Simulation summary

GeO (Imm2, No. 44), 2D sheet, 2 ML | LDA | calculated band gap: 2.47 eV
Ge₂SeTe (Pmc2₁, No. 26), 2D sheet, 2 ML | GLLB-SC (remark: doubtful: the cells may differ in a second way, such as a distortion that only some of them made, so their differences needn't come from the stated change) | calculated band gap: 0.98 eV
Co₂Ge₃ (C2/c, No. 15), (010) face, d_slab = 9.9 Å | HSE06 | calculated band gap: 0.00 eV
Ta3NbMo2 (P4/mmm), (110) surface, 6.8 Å film | SG4 | calculated band gap: 0.00 eV
PtTe (P63/mmc), (10-10) surface, 7.3 Å film | PBEsol | calculated band gap: 0.00 eV [measured: bulk PtTe (R-3m): band gap = 0 eV (a metal, no gap)]
Ta₄V₄Ga₃Ge (P2/m, No. 10) | BEEF-vdW | calculated band gap: 0.00 eV
InGaAl3Sb5 (Imm2), (010) surface, 6.6 Å film | HSEsol | calculated band gap: 0.46 eV
Ag2InGa2Sn3 (C222) | HSE06 (remark: doubtful: it relaxed to a cell whose proportions differ from the given one's by over 8%) | calculated band gap: 0.00 eV